According to MACE-MPA-0 (machine-learned potential), C2HfTa (P-6m2, No. 187) has an atomic volume of 13.7 Å³ per atom.

According to r²SCAN, 211 MAX phase AlCNb2 has an atomic volume of 14.5 Å³ per atom.

At the PET-MAD-S 1.6 (machine-learned potential) level, Os2Si2Y (I4/mmm, No. 139) shows an atomic volume of 16.6 Å³ per atom.

At the r²SCAN level, SiW (P-6m2, No. 187) shows an atomic volume of 14.8 Å³ per atom.

According to r²SCAN, β-AlLi (Fd-3m, No. 227) has an atomic volume of 15.9 Å³ per atom.

According to MEAM (force field), Pt (at 1.5 GPa) has an atomic volume of 15.0 Å³ per atom. Experimentally, Pt (Fm-3m) at ambient pressure has a volume of 15.09 Å³/atom (diffraction).

At the PBEsol level, AlBP2 (P-4m2, No. 115) shows an atomic volume of 15.7 Å³ per atom.

At the PET-OMAD-S (machine-learned potential) level, half-Heusler MgNiSb (F-43m) shows an atomic volume of 18.1 Å³ per atom.

According to LDA, zinc blende SZn (F-43m, No. 216) ((001)-plane biaxial strain: +1.5%) has an atomic volume of 18.7 Å³ per atom. Experimentally, unstrained SZn (F-43m) has a volume of 19.84 Å³/atom (diffraction).

According to PET-OMat-S (machine-learned potential), Al2GaN4Sc (R3m, No. 160) has an atomic volume of 9.5 Å³ per atom.

At the PBEsol level, MgAgSn (F-43m) shows an atomic volume of 22.3 Å³ per atom.

At the r²SCAN level, MoN3Nb2 (P-6m2, No. 187) shows an atomic volume of 10.6 Å³ per atom.

At the PBEsol level, wurtzite BP shows an atomic volume of 11.5 Å³ per atom. Experiment gives BP (F-43m) a volume of 11.68 Å³/atom (diffraction).

According to PBEsol, AlGa2Sb3 (I-4m2, No. 119) has an atomic volume of 28.8 Å³ per atom.

According to PBEsol, Si2TaTi (P4/mmm, No. 123) has an atomic volume of 16.3 Å³ per atom.

According to optB86b-vdW, CaZn2Sb2 (P-3m1) (-0.5% biaxial strain in the (0001) plane) has an atomic volume of 25.3 Å³ per atom. In experiments on unstrained CaZn2Sb2 (P-3m1), the volume is 25.50 Å³/atom (diffraction).